Calculated properties

Compound, Space group, Case, experimental value, Method, Remark, Result
Ni2GeSi, #31, -, -, PET-OMat-S (machine-learned potential), -, isotropic shear modulus μ (Hill approximation) 56.18 GPa; Hill-averaged Young's modulus 149.7 GPa
GaAlAs2(11-20), #156, 8.0 Å film, -, r²SCAN+D4, -, ionization energy 5.61 eV
tetragonal beta-Bi2O3(001), -, 8.3 Å film, -, optB88-vdW, -, electron affinity 4.76 eV
wurtzite GaP, P63mc, "(11-20) surface, 11.6 Å film", -, PBE, -, mean nearest-neighbour distance 2.354 angstrom; z_max − z_min of the slab's atomic positions 10.05 angstrom; minimum distance between any two atoms 2.317 angstrom
AlN, #225, -, "AlN (P63mc): longitudinal speed of sound = 10400 m/s (single crystal, thickness extensional mode), transverse speed of sound = 6.396 km/s (single crystal, average of measured single-crystal elastic constants), Debye temperature = 1150 K (298 K)", vdW-DF2, -, v_L (polycrystal) 10.86 km/s; polycrystalline shear wave velocity 6.867 km/s; θ_D from elastic constants 1084 K
Cd2V2O7(110), #12, 5.5 Å film, -, B3LYP, -, theoretical lowest direct band-gap energy E_dir 4.405 eV
SnGe2Si5, #8, -, -, LDA, doubtful: it includes the strain energy of another functional's geometry, enthalpy of formation 0.07 eV per atom
HfZr3O8, #38, "Lu on the Zr site (site 2 of 2), 1 in 6", -, HSE06, -, theoretical largest eigenvalue gap in the neighborhood of the Fermi level 5.497 eV; theoretical E_LUMO − E_HOMO 0.000 eV; total magnetization of the cell 1 μB; highest spin moment of any atom 0.083 μB
TaPbS2, #194, "In on the Pb site, 1 in 8", -, LDA, doubtful, substitution energy 0.09 eV
θ-Al2O3, #12, -, band gap = 7.4 eV (θ), LDA, -, theoretical band-gap energy 4.77 eV
delafossite CuInO2, R-3m, "(11-20) surface, 8.4 Å film", -, PBE+D3, doubtful: it includes the strain energy of another functional's geometry, surface energy γ 1.11 J m-2
LuZrPt4, #12, -, -, SevenNet-l3i5 (machine-learned potential), -, enthalpy of formation -1.08 eV per atom
BN, #187, "2D sheet, 2 layers", "BN (cubic, F-43m): electron affinity = -0.3 eV", PBE, doubtful, electron affinity 1.40 eV
Ga2Te3, #166, -, -, RPBE, -, electronic density of states near the Fermi level (within about 0.2 eV) 0.309 states/eV per atom
PbGeS3, -, 2D sheet, -, r2SCAN, -, ionization energy 6.11 eV
Bi2O2S, #139, "N on the O site, 1 in 10", -, PBEsol, doubtful, substitution energy 4.06 eV
ZrTiSi4(110), #22, 8.5 Å film, -, PBEsol, -, electronic density of states near the Fermi level (within about 0.2 eV) 0.611 states/eV per atom
K2PtS2(010), #71, 6.9 Å film, -, LDA, -, ionization energy 4.12 eV
NbMoN2, #25, "Sb on the Mo site, 25% Sb", -, PBEsol, -, unit-cell parameter a 2.908 angstrom; unit cell dimension b 2.931 angstrom; unit-cell edge length c 5.053 angstrom; mean distance between the dopant and its 6 nearest neighbours 2.365 angstrom; per-atom volume change ΔV/V_0 4.954 %
FePtNi, Imm2, "(100) surface, 4.0 Å film", -, PBE, -, work function φ 4.65 eV
Zn3STe2(100), #119, 6.3 Å film, -, LDA, -, surface energy γ 0.47 J m-2
zinc-blende CdS(110), -, 12.6 Å film, "bulk CdS (sphalerite, F-43m): band gap = 2.42 eV (298 K)", HSE06@PBE, -, theoretical lowest direct band-gap energy E_dir 2.332 eV
SnGeS4, #88, -, -, PBE+D3(BJ), doubtful, mean clamped-ion dielectric constant 6.598; direction-averaged n(0) 2.569
diamond cubic Si, Fd-3m, "(111) surface, 9.4 Å film, hydrogen-capped", -, rSCAN, -, ionization energy 5.00 eV
GaTaO4(110), #141, 4.5 Å film, -, PET-MAD-S 1.6 (machine-learned potential), -, surface energy γ 1.08 J m-2
Ta4NbC5, -, "slab cut parallel to the (100) plane, about 9 Å thick ({211} on the underlying cubic axes), with Ti for the outermost Ta", -, PBE, -, mean nearest-neighbour distance 2.102 angstrom; vertical distance between the top and bottom atoms 7.846 angstrom; substituent–host nearest-neighbor distance in the film 2.031 angstrom
Hg5S3Se2, R3m, -, -, PBEsol, -, unit-cell parameter a 4.229 angstrom; unit-cell edge length c 51.91 angstrom; density 7.787 g/cc; mean nearest-neighbour distance 2.578 angstrom; minimum distance between any two atoms 2.536 angstrom
NaGe2N3(110), #36, 10.1 Å film, -, PBE, -, electron affinity 2.79 eV
scheelite-type ZrSiO4, -, "neutral vacant O site, 24-atom cell, from the pure elements", -, LDA, doubtful: it includes the strain energy of another functional's geometry, formation enthalpy 6.45 eV
HfTiSi8C10, #8, -, -, PBE, -, electron effective mass 0.39 mₑ
2H-SiC, P63mc, "(10-10) surface, 13.4 Å film, hydrogen-capped", "bulk SiC (2H, P63mc): band gap = 3.3 eV (298 K, indirect, approximate)", HSE06@PBE, -, theoretical band-gap energy 3.60 eV
MgPb4SnS6, P2/m, -, -, PBE, -, average volume per atom 25.2 Å^3/atom